Formula; Symmetry; System; lab value; Theory; Average volume per atom [Å³ per atom]
tungsten phosphide WP; P-6m2, hexagonal; external pressure of 2.5 GPa; WP (Pnma) at ambient pressure: volume = 14.39 Å³/atom (diffraction); PBEsol; 14.2